Calculated properties

IrRu₂WO₈ [Cmmm, orthorhombic], neutral vacancy on the oxygen sublattice (V_O) (next to 2 Ru and 1 W), 24-atom simulation cell, with respect to the elemental phases / PBEsol / defect formation enthalpy ΔHf: 4.35 eV
K2SbNbO6 [Fm-3m] / LDA / E_f: -2.41 eV/atom
Sr2MgB2S6 [C2/m], (100) surface, 9.7 Å film / HSE06@PBE / CBM depth below vacuum: 2.40 eV
Ta4NbC5 [C2/m], B substituting for C (next to 6 Ta), 1 in 15 / PBE / DOS near EF (about ±0.4 eV): 0.327 states/eV per atom
GeC₇ [P-43m, cubic] / MACE-MPA-0 (machine-learned potential) / maximum zone-centre vibrational frequency of the computational cell: 1065 1/cm / ΔE_mix vs. Fd-3m C and Fd-3m Ge: 742.2 meV/atom
monoclinic digallium trisulfide, chlorine on the sulfur site (Cl_S) (site 3 of 3), 1-in-18 replacement / PW91 (remark: doubtful: it includes the strain energy of another functional's geometry) / substitutional energy: 0.53 eV
(110)-oriented ordered Sc₀.₅Al₀.₅N surface [P4/mmm, tetragonal], 6.5 Å thick / PBEsol / E_vac − E_VBM: 3.69 eV
vulcanite cupric telluride, two-dimensional crystal, number of layers: 2 / r²SCAN+D3(BJ) / work function: 4.66 eV
AlGa₂N₃ [Cmc2₁, orthorhombic], neutral aluminum antisite on the gallium site (Al_Ga) (site 2 of 2), 24-atom simulation cell, with respect to the elemental phases / PET-OMAD-S (machine-learned potential) / defect formation enthalpy ΔHf: -1.74 eV
PdCo₃Si₄ [R3, rhombohedral], neutral cobalt antisite on the palladium site (Co_Pd), 32-atom simulation cell, with respect to the elemental phases / PBEsol / defect formation enthalpy ΔHf: -1.01 eV
AlTlSSe [R3m, rhombohedral], neutral vacancy on the sulfur sublattice (V_S), 28-atom simulation cell, with respect to the elemental phases / PET-OMat-S (machine-learned potential) / defect formation enthalpy ΔHf: 2.08 eV
2H-WSSe [P6₃mc, hexagonal], two-dimensional crystal, number of layers: 2 / LDA / CBM effective mass: 0.58 mₑ
alpha-germanium / GFN1-xTB (tight binding) / volume per atom: 24.4 Å^3/atom [lab value: volume 22.64 Å³/atom (298 K, diffraction)]
BiSb₃Te₆ [P1, triclinic], neutral vacancy on the antimony sublattice (V_Sb) (site 3 of 3), 30-atom simulation cell, with respect to the elemental phases / PBE+D3(BJ) (remark: doubtful) / defect formation enthalpy ΔHf: 1.65 eV
CoHfSi [Imm2, orthorhombic], -0.75% biaxial strain in the (110) plane, indexed on the ordered cell / PBEsol / largest atomic spin magnetic moment: 0.410 μ_B
(001)-oriented beta-TaNO surface, 7.7 Å thick / PBE / calculated minimum direct energy gap: 1.993 eV [lab value: bulk TaNO (P21/c): smallest direct gap 2.67 eV (powder, optical)]